KEuGeS4 (space group P21); r²SCAN; net spin moment 0.86 Bohr magnetons per atom
Ag8GeS6 (space group Pna21); SCAN (remark: it relaxed far from the starting structure); cell volume per atom 20.0 Å^3/atom; vs experiment: volume 19.99 Å³/atom (diffraction)